Computed values

alpha-MoHg2O4 / BEEF-vdW / computed smallest direct gap 1.894 eV
triclinic ordered CsAl0.5Ga0.5C2O6 (#2), +2% uniaxial strain parallel to [100] / RS-DDH / computed smallest direct gap 7.930 eV / median energy of the optical transitions 16.88 eV
tetragonal MgSc2CSn (#123) / hybrid DFT (HSE06) / density of states within about 0.2 eV of the Fermi level 0.072 states/eV per atom
ZnMn2CrO6 (R3), -0.75% biaxial strain in the (0001) plane / CHGNet 0.3.0 (machine-learned potential) / volume 10.4 Å³ per atom
orthorhombic B7N3P3As (#44), +1.6% uniaxial strain parallel to [001] / PET-OMAD-S+D3(BJ) (machine-learned potential) / volume 9.1 Å³ per atom
scheelite WCaO4 / hybrid DFT (HSE06) / computed band gap 5.59 eV
cubic Bi2PbGa (#225) / HSE12s+SOC / volume 29.5 Å³ per atom
hexagonal CdSe (#194), initially C2/m / r2SCAN+D3(BJ) / density 5.862 g/cm³ / mean distance to the nearest neighbour 2.647 Å / lattice constant a 4.585 Å / lattice constant c 5.954 Å / shortest distance from Cd to another atom 2.647 Å [experiment: CdSe (P63mc): density = 5.74 g/cm³ (300 K)]
monoclinic GaAgMg2Te3Se (#8) / DFT (r2SCAN) / volume 30.4 Å³ per atom
tetragonal Au2Hf (#139) / DFT (r2SCAN) / density of states within about 0.2 eV of the Fermi level 0.487 states/eV per atom / mean Fermi velocity 3.299 10⁵ m/s
Fe3CoMnNi (P4mm), -1.6% biaxial strain in the (001) plane / DFT (PBEsol) / lattice constant a 2.759 Å / lattice constant c 8.646 Å / density 8.584 g/cm³ / mean distance to the nearest neighbour 2.415 Å / shortest distance from Mn to its first shell of neighbours 2.388 Å / longest distance from Mn to its first shell of neighbours 2.426 Å
tetragonal MoLa2O6 (#121), at 12 GPa / EV93 / median energy of the optical transitions 8.070 eV
rhombohedral Cu6Ir (#166) / BEEF-vdW / volume 12.8 Å³ per atom
trigonal IrCo3 (#156) / DFT (PBEsol) / density 13.21 g/cm³ / mean distance to the nearest neighbour 2.470 Å / lattice constant a 2.584 Å / lattice constant c 24.08 Å / mean distance from the Co site to its 12 nearest neighbours 2.530 Å
tetragonal BiSF (#129) / AM05 / volume 17.9 Å³ per atom
monoclinic Y5Se7 (#12) / hybrid DFT (HSE06) / computed band gap 0.00 eV
Mn2B (I4/mcm), +1.5% biaxial strain in the (001) plane / DFT (r2SCAN) / density of states within about 0.2 eV of the Fermi level 0.768 states/eV per atom / energy relative to the unstrained cell 7.205 meV/atom / mean in-plane stress, positive in tension 9.237 GPa
trigonal CdS (#156) / DFT (PBEsol) / volume 24.8 Å³ per atom [experiment: CdS (F-43m): volume = 24.81 Å³/atom (diffraction)]
tetragonal NiFe2Mn (#123), (001) in-plane biaxial strain of +1.6% / HSE12s / computed band gap 0.00 eV
orthorhombic ordered Mg0.5Zn0.5LaIn (#63) / r2SCAN+SOC / formation energy -0.43 eV per atom
monoclinic ordered In0.625Ga0.375Se (#6), using the In5Ga3S8 cell parameters / r2SCANh / computed band gap 1.07 eV
tetragonal Zn4PdSc5 (#123) / DFT (PBEsol) / lowest optical phonon at the zone centre (negative if imaginary) 64.67 cm⁻¹
cubic NiPdScCd (#216) / r2SCAN-L / density of states within about 0.2 eV of the Fermi level 0.654 states/eV per atom / mean Fermi velocity 5.302 10⁵ m/s
rhombohedral Cr2VHf2N5 (#160) / DFT (PBEsol) (remark: doubtful: the average over energy may be far from the value at the Fermi level itself, and can even change the other way) / density of states within about 0.2 eV of the Fermi level 0.401 states/eV per atom
BiGaCl6 (R-3) / hybrid DFT (HSE06) / elastic constant C33 55.54 GPa / elastic constant C44 26.18 GPa / Poisson's ratio (Hill average) 0.210 / longitudinal speed of sound in a polycrystal 3.431 km/s / transverse speed of sound in a polycrystal 2.079 km/s / elastic Debye temperature 232.3 K
tetragonal Tl2TeO4 (#139) / HSE12 / mean electron effective mass 0.70 electron masses
VSeTe (P3m1) / PBEsol+SOC / net magnetic moment 0.34 μB per atom
Zr2InTe4 (P2/m) / DFT (r2SCAN) / density of states within about 0.2 eV of the Fermi level 0.424 states/eV per atom / shear modulus (Hill average) 16.92 GPa / Young's modulus (Hill average) 41.75 GPa / Poisson's ratio (Hill average) 0.234 / longitudinal speed of sound in a polycrystal 2.943 km/s / transverse speed of sound in a polycrystal 1.735 km/s
Sc2IrCoGa4 (Amm2), -2% biaxial strain in the (001) plane / DFT (PBEsol) / density of states within about 0.2 eV of the Fermi level 0.717 states/eV per atom / energy relative to the unstrained cell 9.184 meV/atom / mean in-plane stress, positive in tension -4.490 GPa
triclinic GaSe2 (#1) / hybrid DFT (HSE06) / mean electron effective mass 0.24 electron masses
monoclinic HSbSe2 (#12) / rev-vdW-DF2 / median energy of the optical transitions 3.152 eV / hole mass (harmonic mean over directions) 0.712 m_e
BaCaMn4As4 (Pm) / PET-OMat-S (machine-learned potential) (remark: not the ground state) / lowest optical phonon at the zone centre (negative if imaginary) 65.81 cm⁻¹